Simulation summary

Task: estimate the DFT-PBE result for GeSi3O8 [C2/m] ((010) plane strained biaxially by +2.25%).
Answer: electron band mass 0.40 m₀

As measured, TaCr2 (P63/mmc) has a volume of 14.11 Å³/atom (diffraction).
Task: estimate the DFT-PBE result for hexagonal Laves phase TaCr2.
Answer: average volume per atom 13.9 A^3/atom

Task: estimate the DFT-PBE result for CuPb4Se4S4 [R3m].
Answer: calculated bandgap 0.00 eV

Experiment gives unstrained K2SiF6 (Fm-3m) an optical gap of 9.6 eV (powder, 7.3 K, exciton peak in synchrotron VUV luminescence excitation spectrum).
Task: estimate the HSEsol result for cubic K2SiF6 [Fm-3m] (+3% uniaxial strain along [111]).
Answer: calculated direct band gap 9.659 eV

Task: estimate the DFT-PBE result for TiMoS5 [Pm].
Answer: DOS near E_F (about ±0.2 eV) 0.589 states/eV per atom

Task: estimate the PBE+D3(BJ) result for Al4Se3S [P3m1] ((0001) plane strained biaxially by +1.6%) (remark: without LO-TO splitting).
Answer: top zone-centre optical mode 463 1/cm

Task: estimate the PBE+D3(BJ) result for gamma-Ge3N4 [Fd-3m] ((111) plane strained biaxially by -1%).
Answer: calculated direct band gap 2.287 eV

Task: estimate the MACE-MPA-0+D3(BJ) (machine-learned potential) result for NaLiTaNbSe6 [R3].
Answer: second-order elastic constant C11 63.60 GPa, second-order elastic constant C12 32.82 GPa, second-order elastic constant C13 33.51 GPa, second-order elastic constant C33 75.84 GPa and second-order elastic constant C44 0.72 GPa